Simulation summary

Q: What does PBE give for Pt2GeSi (Pmc21) (-1.5% biaxial strain in the (001) plane)?
A: The mean atomic volume is 16 Å^3/atom.

Q: What does RPBE give for hafnium(IV) silicate (P-3m1, No. 164)?
A: The computed minimum direct band gap is 3.964 eV.

Task: estimate the LDA result for Cd5S3SeTe (Imm2, No. 44).
Answer: E_f -0.6 eV per atom

Q: What does PBE give for Ti3Si3N8 (P-6, No. 174)?
A: The electron band mass is 1.18 m0.

Q: What does LDA give for HfS2 (I-42d)?
A: The G_VRH is 8.57 GPa, the Young's modulus E in the Hill approximation is 22.57 GPa, the ΔE vs. 1T structure is 451.0 meV/atom, the Poisson's ratio νH in the Hill approximation is 0.317 and the polycrystalline longitudinal sound velocity is 2.456 km/s.

Task: estimate the PBEsol result for Cs2SnPCl (P-6m2, No. 187).
Answer: electronic DOS in a window of about ±0.2 eV centered on the Fermi energy 0.485 states/eV per atom

In experiments on unstrained CaF2 (fluorite, Fm-3m), the highest zone-centre phonon is 320 cm⁻¹ (Raman spectroscopy).
Q: What does PBE+D3(BJ) give for fluorite calcium difluoride (uniaxial strain ∥ [001]: -1%) (remark: without LO-TO splitting)?
A: The highest phonon wavenumber at q = 0 (without LO–TO splitting) is 329 cm-1.

Experimentally, In2S3 (β, I41/amd) has a smallest direct gap of 2.03 eV (300 K, optical).
Q: What does PBEsol give for ε-diindium trisulfide?
A: The computed minimum direct band gap is 0.717 eV.

Q: What does PBE give for the Pd-Cu-Sn compound PdCu5Sn2 (Pmm2, No. 25)?
A: The electronic DOS in a window of about ±0.2 eV centered on the Fermi energy is 0.306 states/eV per atom.

Q: What does PBEsol give for InSbTeSe (Ima2)?
A: The E_f is -0.1 eV per atom.

Task: estimate the PBE result for Ni3CdGe4O8 (Pm, No. 6) (remark: not the ground state).
Answer: electronic DOS in a window of about ±0.4 eV centered on the Fermi energy 0.311 states/eV per atom, spin polarization near EF -65.54 % and largest local magnetic moment (spin contribution) 1.490 Bohr magnetons

Task: estimate the PBE+D3 result for a freestanding sheet of Al2BN3 (+2% in-plane biaxial strain) (remark: without LO-TO splitting).
Answer: highest phonon wavenumber at q = 0 (without LO–TO splitting) 1029 cm-1

Task: estimate the r2SCAN result for the Ir-Pb compound Ir3Pb (Pm-3m, No. 221) (remark: doubtful).
Answer: ⟨vF⟩ 2.314 10⁵ m/s

Q: What does PBE give for AlGaAs2 (P3m1) (on the lattice of AlGaP2)?
A: The lowest ω_opt(Γ) (< 0 if imaginary) is 39.06 cm-1, the direction-averaged optical dielectric constant is 10.33 and the n∞ (orientational average) is 3.214.

Q: What does PBEsol give for SnGeSi2O8 (Pmmm, No. 47) (uniaxial strain ∥ [010]: +0.5%)?
A: The mean atomic volume is 9 Å^3/atom.

Measurements on unstrained SiC (3C, F-43m) find a band gap of 2.39 eV.
Q: What does PBEsol0 give for 3C-carborundum ((110) in-plane biaxial strain of +1.5%)?
A: The computed band gap is 2.8 eV.

Measurements on CO2 (Pa-3) find a volume of 14.82 Å³/atom (150 K, diffraction).
Task: estimate the PET-OMAD-S (machine-learned potential) result for alpha-cristobalite-like carbon dioxide.
Answer: mean atomic volume 8 Å^3/atom

Q: What does PET-MAD-S 1.6 (machine-learned potential) give for the niobium molybdenum nitride NbMoN2 (P-3m1, No. 164)?
A: The G_VRH is 193.5 GPa, the Young's modulus E in the Hill approximation is 477.7 GPa, the elastic stiffness coefficient c11 is 469.0 GPa, the elastic stiffness coefficient c12 is 175.5 GPa, the elastic stiffness coefficient c13 is 202.4 GPa and the elastic stiffness coefficient c33 is 633.6 GPa.

Experimentally, TiSi2 (face-centred orthorhombic, Fddd) has a band gap of 0 eV (a metal, no gap).
Q: What does revPBE give for hexagonal C40 titanium disilicide?
A: The computed band gap is 0.0 eV.

Q: What does SevenNet-l3i5 (machine-learned potential) give for Sc2TlPAs2 (P-6m2, No. 187)?
A: The lowest ω_opt(Γ) (< 0 if imaginary) is -41.51 cm-1.

Task: estimate the PBE result for the lanthanum titanium iron silicide LaTiFe4Si4 (C2/m, No. 12) (+3% strain along [010], no Poisson relaxation).
Answer: ⟨dNN⟩ 2.390 Å, distance from silicon to the closest atom in its first coordination shell 2.207 Å and longest Si–neighbour distance in the first coordination sphere 2.511 Å

Task: estimate the PBE result for the sodium tantalum niobium oxide Na2TaNbO6 (Amm2, No. 38) (remark: doubtful).
Answer: hole effective mass mh* harmonically averaged over directions 1.670 m0

Q: What does r2SCAN give for Al2AsSb (Pmn21, No. 31)?
A: The lowest ω_opt(Γ) (< 0 if imaginary) is 66.27 cm-1.

Task: estimate the GLLB-SC result for the scandium gallium oxide ScGaO3 (P63/mmc, No. 194).
Answer: computed band gap 5.4 eV

Q: What does LDA give for InAlAsSb (Pmm2, No. 25) (remark: doubtful: the gap is so narrow that the bands may be crossed or inverted)?
A: The computed minimum direct band gap is 0.096 eV.

Q: What does LDA give for dicobalt silicide (P63/mmc, No. 194)?
A: The electronic DOS in a window of about ±0.2 eV centered on the Fermi energy is 0.898 states/eV per atom.

When unstrained GaAs (F-43m) is measured, the highest zone-centre phonon is 269.1 cm⁻¹ (polycrystal, 295 K, micro-Raman).
Task: estimate the PBEsol result for gallium monoarsenide (R-3m, No. 166) (in the unit cell of GaP) (remark: without LO-TO splitting).
Answer: highest phonon wavenumber at q = 0 (without LO–TO splitting) 316 cm-1

Task: estimate the PBE result for PbGeBr4 (C2/m, No. 12).
Answer: E_f -0.7 eV per atom

Experimentally, ScYO3 (phase not stated) has a band gap of 5.8 eV (film, co-sputtered on Ge).
Task: estimate the r2SCAN result for the scandium yttrium oxide ScYO3 (R3c, No. 161).
Answer: computed band gap 5.1 eV

Q: What does PBEsol give for the Mo-Ag compound MoAg (Cmmm, No. 65) ((001) in-plane biaxial strain of +1.6%)?
A: The electronic DOS in a window of about ±0.2 eV centered on the Fermi energy is 0.685 states/eV per atom, the ⟨vF⟩ is 5.780 10⁵ m/s, the ΔE vs. the undeformed cell is 9.743 meV/atom and the mean biaxial stress (tension positive) is 5.935 GPa.

Q: What does PBE give for Ge3Si5 (P3m1, No. 156) ((0001) in-plane biaxial strain of -3%)?
A: The a-axis length is 3.809 Å, the unit-cell edge length c is 13.10 Å, the D_calc is 3.613 g/cc, the ⟨dNN⟩ is 2.362 Å, the distance from germanium to the closest atom in its first coordination shell is 2.367 Å and the longest Ge–neighbour distance in the first coordination sphere is 2.432 Å.

Q: What does PBEsol give for BaSrSnTiO6 (Pmmm, No. 47)?
A: The mean atomic volume is 13 Å^3/atom.